Benchmark for C18H10Cl2N2 (P21/c)

### Volume
| source | value | notes |
|---|---|---|
| lab | 10.05 Å³/atom | 113 K, diffraction |
| rVV10 | 10.09 Å³/atom | calculated |
| r2SCAN+rVV10 | 9.96 Å³/atom | calculated |
| r2SCAN+D3(BJ) | 10.06 Å³/atom | calculated |
| HSE06+D3 | 10.52 Å³/atom | calculated |